MgMoTeO6 (P21212): calculated and measured properties

Volume. Calculations give 13.16 Å³/atom with rev-vdW-DF2, 14.28 Å³/atom with PBE, 13.22 Å³/atom with r2SCAN, 13.45 Å³/atom with rVV10 and 12.92 Å³/atom with r2SCAN+rVV10. Measurements give 13.12 Å³/atom (296 K, diffraction).